Computed values

At the GFN1-xTB (tight binding) level, B3 Ga1 N2 P2 [P3m1] (remark: doubtful: the gap is so narrow that the bands may be crossed or inverted) shows a computed Eg (direct) of 0.078 eV.

According to GW (G0W0 from PBE), ordered AlP₀.₅As₀.₅ [R3m] has a computed Eg (direct) of 2.970 eV.

Measurements on SiO2 (P42/mnm) find an optical gap of 8.75 eV (single crystal, 290 K, optical absorption threshold). At the r²SCAN level, alpha-quartz SiO₂ shows a computed Eg (direct) of 6.885 eV.

At the PBEsol level, Bi1 Li2 Nb1 O6 [Fm3̄m] (using the Li₂TaNbO₆ cell parameters) shows a computed Eg (direct) of 1.710 eV.

At the mBJ level, C3 O8 Ti1 [C2] shows a computed Eg (direct) of 3.574 eV.

According to HSE06@PBE, a two-dimensional crystal of ordered PbS₀.₅Se₀.₅ (remark: doubtful: the k-points may have missed a band edge, or a crossing of bands) has a computed Eg (direct) of 1.372 eV.

According to HSE06@PBE, Br3 Cl3 La1 Y1 [P6̄] ((0001)-plane biaxial strain: +2.25%) has a computed Eg (direct) of 5.531 eV.

At the r²SCAN level, Ga1 In2 Sb3 [Imm2] (remark: doubtful: the gap is so narrow that the bands may be crossed or inverted) shows a computed Eg (direct) of 0.119 eV.

As measured, GaN (hexagonal, P63mc) has a band gap of 3.44 eV (298 K). According to GLLB-SC, rock-salt GaN [Fm-3m] has a computed Eg (direct) of 2.824 eV.

At the HSE06@PBE level, vacancy-ordered double perovskite Rb2PtBr6 [Fm-3m] (on the lattice of Rb2SeBr6) shows a computed Eg (direct) of 2.367 eV.

At the RPBE level, LuGaO3 [P63/mmc] (on the lattice of LuAlO3) shows a computed Eg (direct) of 3.155 eV.

According to WC, ordered Ge₀.₅Si₀.₅O₂ [Cmmm] ((001)-plane biaxial strain: +0.8%) has a computed Eg (direct) of 2.560 eV.

According to HSE03, Li4 O4 Ti1 [Cmcm] has a computed Eg (direct) of 6.149 eV.

At the r²SCAN level, Ge1 Hf1 O4 [Cmmm] shows a computed Eg (direct) of 2.027 eV.

According to PBE0@PBE, ordered Ge₀.₃Si₀.₇ [Cm] has a computed Eg (direct) of 2.055 eV.

At the PBEsol level, Al1 In2 P2 Sb1 [Imm2] shows a computed Eg (direct) of 0.290 eV.

According to HSE06, ordered Mg₀.₅Cd₀.₅Te [R3m] ((0001)-plane biaxial strain: +0.75%) has a computed Eg (direct) of 2.147 eV.

According to GFN1-xTB (tight binding), O8 Si1 Ti3 [Cmmm] (applied [010]–[100] shear of +1.2%) has a computed Eg (direct) of 1.504 eV.

According to PBE, ordered SrZr₀.₅Ti₀.₅O₃ [I4/m] ((110)-plane biaxial strain: -3%) has a computed Eg (direct) of 2.835 eV.

At the PBE level, ordered GeS₀.₂Te₀.₈ [I4/mmm] (remark: doubtful: the gap is so narrow that the bands may be crossed or inverted) shows a computed Eg (direct) of 0.088 eV.

According to HSE06, ordered Zn₀.₅Hg₀.₅S [P4̄m2] has a computed Eg (direct) of 1.641 eV.

At the HSE06@PBE level, a sheet of PtTe2 shows a computed Eg (direct) of 1.448 eV.

At the AM05 level, K2ZnO2 [Immm] shows a computed Eg (direct) of 0.714 eV.

According to PBE, ordered Sn₀.₅Ge₁.₅SiN₄ [Pm] ((001)-plane biaxial strain: -0.5%) has a computed Eg (direct) of 2.033 eV.

At the LDA level, CdAlInTe4 [I-4] shows a computed Eg (direct) of 1.181 eV.

According to PBEsol, Y4O3S3 [P2/m] has a computed Eg (direct) of 0.681 eV.

Experiment gives unstrained CsSnCl1.5Br1.5 (alloy, Pm-3m) a band gap of 2.26 eV (diffuse reflectance). At the HSE06@PBE level, ordered CsSnCl₁.₅Br₁.₅ [P4̄m2] (under uniaxial strain of +3.6% in the [100] direction, other dimensions fixed) shows a computed Eg (direct) of 1.452 eV.

Experimentally, unstrained CsPbCl2Br (alloy, Pnma) has a band gap of 2.88 eV. According to PBE, CsPbCl₂Br perovskite [P4/mmm] ((100)-plane biaxial strain: +1.2%) has a computed Eg (direct) of 1.929 eV.

According to PBEsol, ordered Sn₀.₅₆₂₅Si₀.₄₃₇₅ [Cmm2] (remark: doubtful: the gap is so narrow that the bands may be crossed or inverted) has a computed Eg (direct) of 0.138 eV.

In the lab, unstrained O4 Ta1 Y1 (C2/c) shows a band gap of 5.0 eV (transmittance). According to PBE, O4 Ta1 Y1 [P2₁] (+2.4% biaxial strain parallel to (001), zero out-of-plane strain) has a computed Eg (direct) of 3.356 eV.

When O2 Zr1 (tetragonal, P42/nmc) is measured, the smallest direct gap is 5.87 eV (film, nanostructure, 5 nm layers in Al2O3 nanolaminate, Al2O3 absorption subtracted, optical transmission and reflection). According to WC, O2 Zr1 [P4₂/nmc] has a computed Eg (direct) of 4.025 eV.

At the PBE0@PBE level, HgZn3Se4 [P3m1] (on the lattice of HgZn3S4) shows a computed Eg (direct) of 2.296 eV.